Q: What does DFT-r2SCAN give for Mn3NiSi4 (R3) (no spin)?
A: The V/N is 11.1 Å³ per atom.

Task: estimate the DFT-r2SCAN result for GdB2C (Cmmm).
Answer: V/N 11.8 Å³ per atom

Measurements on Sr3Fe2O7 (P4/mmm) find a volume of 12.60 Å³/atom (diffraction).
Task: estimate the DFT-r2SCAN result for Sr3Fe2O7 (I4/mmm).
Answer: V/N 12.3 Å³ per atom

Measurements on NbSi2 (P6222) find a volume of 14.60 Å³/atom (diffraction).
Q: What does DFT-r2SCAN give for C11b niobium disilicide (I4/mmm)?
A: The V/N is 14.7 Å³ per atom.

Q: What does DFT-HSE06 give for Ba3Hf2ZrO9 (P-3m1)?
A: The V/N is 14.6 Å³ per atom.

Task: estimate the r²SCAN+rVV10 result for Y2MgH8 (I4/mmm).
Answer: V/N 8.6 Å³ per atom

Task: estimate the r²SCAN+rVV10 result for CoRuMoO6 (P42nm).
Answer: V/N 9.9 Å³ per atom

Task: estimate the DFT-r2SCAN result for Cu2AsTe (Pmm2).
Answer: V/N 20.2 Å³ per atom